DFT results

Q: What does optB88-vdW give for Ca2H2ClBr (space group P4mm, #99) (-3% biaxial strain parallel to (001))?
A: The mean atomic volume is 18 Å^3/atom.

Task: estimate the r²SCAN+D3(BJ) result for YPaO4 (space group I4_1/amd, #141) (+3% biaxial strain parallel to (001)).
Answer: mean atomic volume 13 Å^3/atom

Q: What does SevenNet-l3i5 (machine-learned potential) give for anti-K2NiF4-type Sr4P2O?
A: The mean atomic volume is 27 Å^3/atom.

Q: What does PET-OMat-S (machine-learned potential) give for NaLuO2 (space group I4_1/amd, #141) (+2.25% biaxial strain parallel to (001))?
A: The mean atomic volume is 13 Å^3/atom.

Task: estimate the PET-OMat-S (machine-learned potential) result for TaBi2SbO10 (space group P4mm, #99) (under an applied pressure of 3 GPa).
Answer: mean atomic volume 20 Å^3/atom

Task: estimate the PET-OMat-S (machine-learned potential) result for VMnAs (space group P4/nmm, #129) (+2.25% biaxial strain parallel to (100)).
Answer: mean atomic volume 15 Å^3/atom
Experimentally, unstrained VMnAs (P4/nmm) has a volume of 14.97 Å³/atom (diffraction).

Task: estimate the PET-OMAD-S (machine-learned potential) result for Sr2TiSnO6 (space group P4/mmm) (at 4 GPa).
Answer: mean atomic volume 12 Å^3/atom

Task: estimate the GFN1-xTB (tight binding) result for AlB3N2P2 (space group R3m, #160).
Answer: mean atomic volume 10 Å^3/atom

Q: What does PET-OMat-S (machine-learned potential) give for InTe (space group Pm-3m)?
A: The mean atomic volume is 29 Å^3/atom.
Experiment gives InTe (Fm-3m) a volume of 29.22 Å³/atom (diffraction).

Q: What does DFT-PBE give for Ti2N2O (space group Cmc2_1, #36)?
A: The mean atomic volume is 17 Å^3/atom.

Task: estimate the PET-OMAD-S (machine-learned potential) result for HgZnS2 (space group Cm).
Answer: mean atomic volume 22 Å^3/atom

Task: estimate the vdW-DF-C09 result for tetradymite-type Sb2SeTe2 (space group R-3m) (-0.8% biaxial strain in the (0001) plane).
Answer: mean atomic volume 31 Å^3/atom
In the lab, unstrained Sb2SeTe2 (R-3m) shows a volume of 30.32 Å³/atom (302 K, diffraction).

Q: What does DFT-PBE give for Ti8Al4CN3 (space group P2/m, #10) (+2% biaxial strain parallel to (001))?
A: The mean atomic volume is 14 Å^3/atom.

Q: What does DFT (LDA) give for Tl2SbBi (space group P4/mmm)?
A: The mean atomic volume is 29 Å^3/atom.

Task: estimate the DFT (LDA) result for MnFeNi6 (space group P4/mmm, #123) (-0.8% biaxial strain parallel to (001)).
Answer: mean atomic volume 10 Å^3/atom

Task: estimate the DFT-PBE result for W2Mo2GeSi7 (space group P4mm, #99) (+2.4% biaxial strain parallel to (001)).
Answer: mean atomic volume 14 Å^3/atom

Task: estimate the DFT-PBE result for BaCaHf2O6 (space group I-42m, #121) (under an applied pressure of 4.5 GPa).
Answer: mean atomic volume 14 Å^3/atom

Q: What does PET-OMat-S (machine-learned potential) give for ZrMoN2 (space group P-3m1)?
A: The mean atomic volume is 11 Å^3/atom.

Task: estimate the PET-OMAD-S (machine-learned potential) result for gamma-TiAl.
Answer: mean atomic volume 16 Å^3/atom

Q: What does DFT-PBEsol give for VNbC2 (space group R-3m)?
A: The mean atomic volume is 10 Å^3/atom.

Q: What does DFT-PBEsol give for Cu (space group Fm-3m)?
A: The mean atomic volume is 11 Å^3/atom.
Experiment gives it a volume of 11.49 Å³/atom (180 K, diffraction).

Q: What does PET-MAD-S 1.6 (machine-learned potential) give for AlBN2 (space group Cm, #8) (+1.6% biaxial strain parallel to (100))?
A: The mean atomic volume is 9 Å^3/atom.

Q: What does DFT-PBE give for YScInN3 (space group I4mm, #107) (-1% biaxial strain parallel to (100))?
A: The mean atomic volume is 13 Å^3/atom.

Task: estimate the PET-OMAD-S (machine-learned potential) result for Cd4Zn2S3Se3 (space group P3m1, #156) (+1.5% biaxial strain parallel to (0001)).
Answer: mean atomic volume 25 Å^3/atom

Task: estimate the DFT-r2SCAN result for CaZnO2 (space group R-3m, #166) (R-3m ordered phase, 25% dissimilar pairs).
Answer: mean atomic volume 12 Å^3/atom

Task: estimate the DFT-PBE result for Cu2InGaSe4 (space group C2, #5).
Answer: mean atomic volume 24 Å^3/atom

Q: What does CHGNet 0.3.0 (machine-learned potential) give for LiMnO2 (space group P-1, #2)?
A: The mean atomic volume is 10 Å^3/atom.
When LiMnO2 (Pmmn) is measured, the volume is 9.23 Å³/atom (diffraction).

Task: estimate the PET-OMat-S (machine-learned potential) result for CaPd5 (space group P6/mmm, #191).
Answer: mean atomic volume 18 Å^3/atom
Experimentally, it has a volume of 16.15 Å³/atom (diffraction).

Task: estimate the DFT-PBE result for LaZrNO2 (space group Pmma, #51).
Answer: mean atomic volume 15 Å^3/atom

Task: estimate the DFT-PBEsol result for HfTaN2 (space group P4/mmm).
Answer: mean atomic volume 11 Å^3/atom

Q: What does DFT (LDA) give for TlF (space group Pm-3m, #221)?
A: The mean atomic volume is 17 Å^3/atom.
Experiment gives TlF (Pma2) a volume of 20.52 Å³/atom (diffraction).

Task: estimate the MACE-MPA-0 (machine-learned potential) result for CuHgO2 (space group P3m1, #156).
Answer: mean atomic volume 15 Å^3/atom